Crystal  Space group  Case  measured  Functional  Result
orthorhombic CrC  Cmcm  -  -  DFT (PBEsol)  DOS near EF (about ±0.2 eV) 0.575 states/eV per atom; average Fermi velocity 3.656 10⁵ m/s
hexagonal close-packed Ni  -  -  Ni (Fm-3m): ordered moment = 0.6 μB (for Ni, reduced to saturation at 0 K)  r2SCAN+SOC  DOS near EF (about ±0.2 eV) 1.502 states/eV per atom; largest on-site spin moment 0.695 μ_B; magnitude of the largest atomic orbital magnetic moment 0.049 μ_B
hexagonal V₄C₂AsSe  P-6m2  on the lattice of Ti4C2AsSe  -  DFT (PBEsol)  DOS near EF (about ±0.2 eV) 0.838 states/eV per atom
Ba4PtP  P2/m  -0.5% biaxial strain in the (010) plane  -  r2SCAN meta-GGA  DOS near EF (about ±0.2 eV) 0.625 states/eV per atom